Simulation summary

Experiment gives WSSe (alloy, P63/mmc) an optical gap of 1.77 eV (1 layer, micro-photoluminescence peak).
Task: estimate the PBE+D3(BJ) result for WSSe in R3m, rhombohedral.
Answer: calculated min. direct gap 1.813 eV

In the lab, unstrained GaN (zincblende, F-43m) shows a band gap of 3.23 eV (direct, modulated photoreflectance).
Q: What does GW (G0W0 from PBE) give for zinc-blende GaN ([001] axis strained uniaxially by +0.8%)?
A: The calculated min. direct gap is 2.382 eV.

In the lab, unstrained PbF2 (cubic, Fm-3m) shows a band gap of 5.0 eV.
Q: What does GGA-PBEsol give for PbF$_{2}$ in Fm-3m, cubic (sheared by +4.5% between the [110] and [001] axes)?
A: The calculated min. direct gap is 4.452 eV.

Q: What does GFN1-xTB (tight binding) give for PbSi2N4 in I-42d?
A: The calculated min. direct gap is 1.501 eV.

Experiment gives AlGa2N3 (alloy, P63mc) a band gap of 4.09 eV (film, photoluminescence peak).
Task: estimate the DFT-LDA result for AlGa$_{2}$N$_{3}$ in P3m1, trigonal.
Answer: calculated min. direct gap 2.551 eV

Experimentally, unstrained SbI3 (R-3) has a band gap of 2.2 eV.
Q: What does PBE+D3 give for rhombohedral SbI$_{3}$ ((0001) plane strained biaxially by +3%)?
A: The calculated min. direct gap is 1.871 eV.

Task: estimate the DFT-LDA result for Al$_{3}$YO$_{6}$ in C2/m, monoclinic ((001) plane strained biaxially by -3.6%).
Answer: calculated min. direct gap 4.820 eV

Task: estimate the vdW-DF-cx result for SiSe$_{2}$ in Ibam, orthorhombic.
Answer: calculated min. direct gap 1.823 eV

Task: estimate the GGA-PBE result for CuLiBr$_{2}$ in P-4m2, tetragonal ((001) in-plane biaxial strain of +1.5%, no out-of-plane cell relaxation).
Answer: calculated min. direct gap 1.794 eV

Task: estimate the GGA-PBE result for TiHfPb$_{2}$O$_{6}$ in Pmm2, orthorhombic ((001) in-plane biaxial strain of +1%, no out-of-plane cell relaxation).
Answer: calculated min. direct gap 2.420 eV

Q: What does PBE0 give for InScAl$_{2}$N$_{4}$ in I-4m2, tetragonal?
A: The calculated min. direct gap is 4.129 eV.

In experiments on unstrained TiO2 (anatase, I41/amd), the smallest direct gap is 3.5 eV.
Q: What does HSE06 hybrid DFT give for TiO2 in P42/nmc (on the lattice of HfO2)?
A: The calculated min. direct gap is 3.606 eV.

Q: What does r2SCAN meta-GGA give for CdBe$_{5}$O$_{6}$ in Cm, monoclinic (lattice parameters set to Be$_{5}$ZnO$_{6}$ values)?
A: The calculated min. direct gap is 4.188 eV.

Q: What does DFT-LDA give for SnGeBi$_{2}$Te$_{5}$ in R3m, rhombohedral?
A: The calculated min. direct gap is 0.380 eV.

Q: What does GGA-PBEsol give for LuYSi$_{2}$O$_{7}$ in C2, monoclinic?
A: The calculated min. direct gap is 4.671 eV.

Q: What does GGA-PBE give for a two-dimensional crystal of SnGeS$_{2}$ (in-plane uniaxial ε = -0.75%, ⊥ shortest lattice translation)?
A: The calculated min. direct gap is 1.429 eV.

In experiments on unstrained GeSe2 (P21/c), the band gap is 2.5 eV (crystalline).
Q: What does r2SCAN meta-GGA give for cristobalite-like GeSe$_{2}$ in I-42d, tetragonal ([100] axis strained uniaxially by -2.4%)?
A: The calculated min. direct gap is 2.044 eV.

Q: What does GGA-PBEsol give for MgCd2S2Se in P3m1 (on the lattice of MgZn2S2Se)?
A: The calculated min. direct gap is 1.266 eV.

Q: What does HSE06 hybrid DFT give for GaIn$_{3}$N$_{4}$ in P3m1, trigonal?
A: The calculated min. direct gap is 0.839 eV.

Task: estimate the HSE06@PBE result for In2Ga2SSe3 in P3m1 (+2% biaxial strain in the (0001) plane).
Answer: calculated min. direct gap 0.853 eV

Q: What does r2SCAN meta-GGA give for Mg$_{4}$Se$_{3}$Te in P3m1, trigonal?
A: The calculated min. direct gap is 2.325 eV.

Task: estimate the GLLB-SC result for ScGe2SbS5 in P3m1.
Answer: calculated min. direct gap 1.321 eV

Task: estimate the GW (G0W0 from PBEsol) result for RbPbI2Br in Pmmm.
Answer: calculated min. direct gap 3.040 eV

Experiment gives NbLiO3 (R3c) a smallest direct gap of 4.12 eV (optical absorption).
Q: What does GGA-PBE give for ferroelectric NbLiO$_{3}$?
A: The calculated min. direct gap is 3.587 eV.